With HSE06, we obtain for NiIn2 [I4/mcm, #140] (using the IrIn2 cell parameters) a density of states N(E) averaged over approximately E_F ± 0.2 eV of 0.409 states/eV per atom. With PBEsol, we obtain for Ga4AlN5 [Imm2, #44] a V/N of 11.2 Å³/atom. Calculations on LaAuAs [I41md] with r2SCAN yield a V/N of 24.1 Å³/atom. With r2SCAN, we obtain for GeSe2O6 [P2_1/c, #14] (biaxially strained by +0.5% in the (100) plane) a longest O–neighbour distance in the first coordination sphere of 1.897 Å and a (100) out-of-plane strain of -0.205 %. Calculations on Cu3O [P-31m, #162] with MACE-MPA-0 (machine-learned potential) yield a formation energy per atom of -0.24 eV/atom. With HSE06, we obtain for Cu6In2N [Fm-3m] (remark: without LO-TO splitting) a highest optical phonon frequency at Γ of 397 cm-1. Calculations on BaSiN2 [I-42d] with r²SCAN+rVV10 yield a calculated direct gap E_g,dir of 2.863 eV. Measurements on BaSiN2 (Cmce) find an optical gap of 4.1 eV (roughly, at an unstated temperature). Calculations on TiCo2Pt [Cmmm, #65] with r2SCAN (remark: doubtful) yield a lattice constant a of 5.218 Å, a b of 5.221 Å, a cell parameter along the c axis of 3.790 Å, a density of 11.61 g/cm³, a mean distance to the closest neighbouring atom of 2.609 Å and an average bond length from Pt to its 12 closest atoms of 2.633 Å. Calculations on Si2Ge3C [Imm2, #44] (biaxially strained by +1% in the (001) plane) with HSE06 (remark: doubtful) yield a calculated direct gap E_g,dir of 0.616 eV. Calculations on Ba2CoSn [R3m, #160] with vdW-DF-cx (remark: doubtful) yield a formation energy per atom of -0.07 eV/atom. With r²SCAN+rVV10, we obtain for HfPtNiSi2 [I-4m2, #119] a density of states N(E) averaged over approximately E_F ± 0.2 eV of 0.596 states/eV per atom. Calculations on MgZnNa2F6 [Fm-3m, #225] with PET-MAD-S 1.6 (machine-learned potential) yield a formation energy per atom of -3.10 eV/atom. With SevenNet-0 (machine-learned potential), we obtain for RbCdYF6 [P312, #149] (remark: without LO-TO splitting) a highest optical phonon frequency at Γ of 426 cm-1. Calculations on ZnCu2SnTe3Se [Cm, #8] with SevenNet-0 (machine-learned potential) yield a formation energy per atom of -0.29 eV/atom. Calculations on SiGe [P3m1, #156] with LDA yield a V/N of 21.1 Å³/atom. Calculations on wurtzite magnesium selenide (biaxially strained by -1% in the (0001) plane) with PBEsol yield a static k value of 7.2. Calculations on aluminum niobate (AlNbO4) [P2/c, #13] with PBEsol yield a V/N of 10.0 Å³/atom. With r2SCAN, we obtain for InTaO4 [C2/m] a density of 7.006 g/cm³, a mean distance to the closest neighbouring atom of 1.912 Å, a lattice constant a of 10.08 Å, a b of 9.220 Å, a cell parameter along the c axis of 8.015 Å and a conventional-cell β of 113.7 degrees. With HSE06, we obtain for CaMgGe [P4/nmm] a lowest Γ-point phonon frequency excluding acoustic modes (imaginary reported as negative) of 111.5 cm-1. Calculations on Li2GeSe2Te [Imm2, #44] (biaxially strained by +3% in the (001) plane) with AM05 yield an E(ε) − E(0) of 5.245 meV atom⁻¹ and a mean biaxial stress (tension positive) of 1.099 GPa. With PBEsol, we obtain for Mn3Pb [P4mm, #99] a density of 10.50 g/cm³, a mean distance to the closest neighbouring atom of 2.639 Å, a lattice constant a of 3.882 Å, a cell parameter along the c axis of 3.902 Å and a ⟨d⟩ from the Pb site to its 12 NNs of 2.754 Å. With PBEsol, we obtain for MoRu2 [C2/c, #15] a density of states N(E) averaged over approximately E_F ± 0.2 eV of 0.828 states/eV per atom, a Drude plasma energy ħω_p averaged over directions of 5.787 eV and a mean ρ_0 × λ over crystal directions of 7.450 10⁻¹⁶ Ω m². With r2SCAN, we obtain for MgCd2HgS4 [Pm, #6] a V/N of 24.8 Å³/atom. Calculations on Ir5Ru3 [P4/mmm, #123] with r2SCAN yield a V/N of 13.9 Å³/atom. With PBEsol, we obtain for Sr4SbBiO [I4mm] a bulk elastic modulus of 40 GPa. Calculations on MgHfZnGa [Pmmm, #47] (biaxially strained by +2.25% in the (010) plane) with LDA yield a density of states N(E) averaged over approximately E_F ± 0.2 eV of 0.352 states/eV per atom and an average electron speed at the Fermi level of 5.969 10⁵ m/s. With r²SCAN+D3(BJ), we obtain for Ga2AlBP4 [R3m, #160] (biaxially strained by -0.75% in the (11-20) plane) a calculated direct gap E_g,dir of 1.095 eV. Calculations on Y5Mg [P-6m2, #187] (using the Ca5Mg cell parameters) with rev-vdW-DF2 yield a density of states N(E) averaged over approximately E_F ± 0.2 eV of 2.106 states/eV per atom. Calculations on ZnGePAs [I2_12_12_1, #24] with PBEsol (remark: without LO-TO splitting) yield a highest optical phonon frequency at Γ of 355 cm-1. With PBEsol, we obtain for MgCdAl4O8 [F-43m, #216] a V/N of 10.1 Å³/atom. Calculations on Li2AgPSeS3 [Cm, #8] with PBEsol yield an average high-frequency dielectric constant of 6.019 and a directionally averaged long-wavelength refractive index of 2.453. Calculations on GaInS2 [R3m] with r2SCAN yield an electron band mass of 0.26 m₀.